Crystal, Symmetry, System, observed, Functional, Remark, Result
Al6P4AsSb, Pm, "neutral As interstitial, 48-atom cell, from the pure elements", -, LDA, doubtful: it includes the strain energy of another functional's geometry, formation energy E_f 2.67 eV
Cu2InAlO4, No. 44, "Mg_{Al}, site fraction 1/4", -, PBEsol, -, computed largest eigenvalue gap in the neighborhood of the Fermi level 1.001 eV; computed energy gap between occupied and unoccupied states 0.000 eV
thortveitite-type scandium pyrosilicate, -, "Pd_{Sc}, 25% Pd doping", -, r2SCAN, -, total spin magnetic moment of the cell 1 μB; maximum site-projected spin moment 0.655 μB
LaScSe2(11-20) surface, No. 166, 15.9 Å thick film, -, HSE06, doubtful: it includes the strain energy of another functional's geometry, surface energy per unit area 0.86 J/m^2
Pd3In2As(100) surface, No. 36, 11.6 Å thick film, -, HSE06, doubtful: it includes the strain energy of another functional's geometry, surface energy per unit area 1.07 J/m^2
Zr2Al2Si2C5, No. 166, "Si_{Zr}×, cell size N_atoms = 33", -, r2SCAN, -, density of states N(E) averaged over approximately EF ± 0.4 eV 0.145 states/eV per atom
Pb2SnSe2Te, No. 164, "V_{Se}×, cell size N_atoms = 24", -, r2SCAN, -, mean radial shift ⟨Δr⟩ of the defect's first neighbours (negative if inward) -0.104 Å; largest atomic shift in the host crystal 0.356 Å
Ba4InO, -, "(001) thin film, ~9 Å thick, indexed on the ordered crystal's axes, outermost Ba replaced by Sr", -, PBEsol, -, mean NN distance 2.613 Å; z_max − z_min of the atomic positions 6.618 Å; nearest-neighbour distance from a substitution site to the rest of the slab 2.334 Å
MgTm, No. 221, -, -, HSE06, -, computed E_gap 0.00 eV
FrRb2Au3, No. 123, "V_{Au}× (next to 6 Au and 8 Rb), 24-atom simulation cell, with respect to the elemental phases", -, PBEsol, -, formation energy E_f -0.19 eV
Ru2Pt3, No. 166, -, -, MACE-MPA-0 (machine-learned potential), -, min. optical phonon freq. at Γ (imag. as negative) 50.09 cm^-1
LaOAt, -, "S substituting for O in a sheet, 1 in 8", -, r2SCAN, -, ionisation energy 6.17 eV
Ta3AsP2(11-20) surface, No. 187, 6.6 Å thick film, -, PBEsol, -, ionisation energy 4.68 eV
NiIrCu12, P-1, -, -, MACE-MPA-0 (machine-learned potential), -, E_form 0.03 eV atom⁻¹
Ca3Pt2Rh2Ge4, Immm, "neutral Ge vacancy (3-fold site), 33-atom cell, from the pure elements", -, r2SCAN+SOC, doubtful: it includes the strain energy of another functional's geometry, formation energy E_f 1.88 eV
CdZnIn4O8, No. 12, "V_{In}× (6-fold site), cell size N_atoms = 28", -, HSE06, -, computed largest eigenvalue gap in the neighborhood of the Fermi level 0.456 eV; computed energy gap between occupied and unoccupied states 0.000 eV; total spin magnetic moment of the cell 3 μB; maximum site-projected spin moment 0.587 μB
YRu6P4, P-6m2, "neutral Ru vacancy (11-fold site), 33-atom cell, from the pure elements", -, HSE06, doubtful: it includes the strain energy of another functional's geometry, formation energy E_f 2.31 eV
Ru15Rh, No. 38, -, -, optB88-vdW, -, density of states N(E) averaged over approximately EF ± 0.4 eV 0.838 states/eV per atom
TaNbSe8(100) surface, No. 89, 5.9 Å thick film, -, r2SCAN, -, density of states N(E) averaged over approximately EF ± 0.2 eV 0.270 states/eV per atom
PGO (Pb5Ge3O11), No. 143, -, "a = 10.19, c = 10.624 Å (diffraction)", r2SCAN, -, cell parameter a 10.28 Å; cell length c 10.73 Å
Ga5AlN5As, No. 156, "V_{Ga}× (site 2 of 5), 48-atom simulation cell, with respect to the elemental phases", -, PBEsol, doubtful, formation energy E_f 3.31 eV
Co5Pd3, No. 160, "Cu_{Co} (site 3 of 5), 20% Cu doping", -, PBEsol, -, "cell parameter a 2.610 Å; cell length c 50.22 Å; doped-site bond distance d_avg, averaged over the 12 nearest neighbours 2.562 Å; ΔV/V (per-atom volumes) 1.139 %"
Cr3GaN, No. 166, "Hg_{Ga}, site fraction 1/7", -, LDA, doubtful: it includes the strain energy of another functional's geometry, energy of substitution 1.24 eV
3C-carborundum, -, "S_{C}, site fraction 1/27", "undoped SiC (β (cubic, 3C), F-43m): band gap = 2.3 eV", HSE06, -, computed largest eigenvalue gap in the neighborhood of the Fermi level 2.015 eV; computed energy gap between occupied and unoccupied states 0.212 eV